MnRu2NiAl4 [Cmmm] | DFT-PBEsol | volume: 12.8 Å3/atom
Ga6AlSb7 [Imm2], at 1.5 GPa | CHGNet 0.3.0 (machine-learned potential) | volume: 28.6 Å3/atom
orthorhombic SiS2 [Ibam], at 4 GPa | PET-OMAD-S+D3(BJ) (machine-learned potential) | volume: 19.2 Å3/atom [observed: SiS2 (Ibam) at ambient pressure: volume = 24.96 Å³/atom (diffraction)]
Ba2TiSnO6 [Pmm2], +1.5% (001) biaxial strain | DFT-PBE | volume: 14.2 Å3/atom
KLaTi2O6 [P4/mmm] | DFT-PBE | volume: 12.2 Å3/atom
Pd3Ag2CuSn2 [Pmm2] | MACE-MPA-0 (machine-learned potential) | volume: 17.0 Å3/atom
NbWS4 [P-6m2] | rVV10 | volume: 19.3 Å3/atom
KNiHfF7 [Cmcm] | PBE+U | volume: 14.5 Å3/atom
HfWN2 [P-6m2] | DFT-r2SCAN | volume: 10.8 Å3/atom
GeSi2 [C2/m] | SevenNet-l3i5 (machine-learned potential) | volume: 21.4 Å3/atom
GaAlAs2 [P3m1], +2% (0001) biaxial strain | AM05 | volume: 23.6 Å3/atom
AuCu2 [P-3m1] | rev-vdW-DF2 | volume: 14.0 Å3/atom
HgGa [Aem2] | DFT-r2SCAN | volume: 23.0 Å3/atom
HfZrNb2N4 [Pmmm], +2.25% biaxial strain in the (100) plane | DFT-PBE | volume: 11.6 Å3/atom
alpha-cristobalite-like CO2 [P41212] | DFT-PBEsol | volume: 7.6 Å3/atom [observed: CO2 (Pa-3): volume = 14.82 Å³/atom (150 K, diffraction)]
SiSbAsO7 [P63], at 5 GPa | SevenNet-l3i5 (machine-learned potential) | volume: 13.4 Å3/atom